compound	space group	case	method	remark	result	expt.
MnTe	F-43m, no. 216	-	DFT-LDA	not the ground state	density of states within about 0.2 eV of the Fermi level 0.998 states/eV per atom; mean Fermi velocity 3.040 10⁵ m/s; spin polarisation near the Fermi level -36.06 %; shear modulus (Hill average) 8.15 GPa; Young's modulus (Hill average) 22.53 GPa; elastic constant C11 39.69 GPa	MnTe (F-43m): Young's modulus = 34 GPa (film, nanoindentation on the), C11 = 50 GPa (film, Brillouin light scattering)
AgCu2Al4	R-3m	on the lattice of AgCu2Sn4	HSE06 hybrid DFT	-	density of states within about 0.2 eV of the Fermi level 0.328 states/eV per atom	-
Sc3CAs	Cmcm, no. 63	-	HSE06 hybrid DFT	-	density of states within about 0.2 eV of the Fermi level 0.466 states/eV per atom	-
Rb2VBr5	I4mm, no. 107	-0.8% strain applied along the [001] axis	DFT (PBEsol)	doubtful: the average over energy may be far from the value at the Fermi level itself, and can even change the other way	density of states within about 0.2 eV of the Fermi level 0.822 states/eV per atom	-
Co4Pd3Mn2	C2/m	-	HSE06 hybrid DFT	-	density of states within about 0.2 eV of the Fermi level 0.254 states/eV per atom; spin polarisation near the Fermi level -19.13 %; largest spin moment on one atom 3.997 μB	-
MnRhNiZn	Pmmm, no. 47	-	PBEsol+SOC	-	density of states within about 0.2 eV of the Fermi level 0.468 states/eV per atom; largest spin moment on one atom 3.393 μB; largest orbital moment on one atom, in size 0.022 μB	-
La2Pt3Hg3	Amm2	-	DFT-LDA	-	density of states within about 0.2 eV of the Fermi level 0.521 states/eV per atom	-
Ag7In3	C2/m	-	HSE06 hybrid DFT	doubtful	density of states within about 0.2 eV of the Fermi level 0.231 states/eV per atom	-
CrMn2Pd	Fm-3m, no. 225	-	LDA (VWN)	doubtful	density of states within about 0.2 eV of the Fermi level 0.983 states/eV per atom; mean Fermi velocity 3.398 10⁵ m/s; spin polarisation near the Fermi level -16.31 %; largest spin moment on one atom 3.555 μB	-
CrFePt6	P4/mmm, no. 123	-	DFT (PBEsol)	-	density of states within about 0.2 eV of the Fermi level 1.247 states/eV per atom; spin polarisation near the Fermi level 27.53 %; largest spin moment on one atom 3.242 μB	-
CuTi4Al5	P4/mmm, no. 123	-	optB88-vdW	-	density of states within about 0.2 eV of the Fermi level 0.734 states/eV per atom	-
V2GaGe	P63/mmc	-	AM05	doubtful	density of states within about 0.2 eV of the Fermi level 0.909 states/eV per atom	-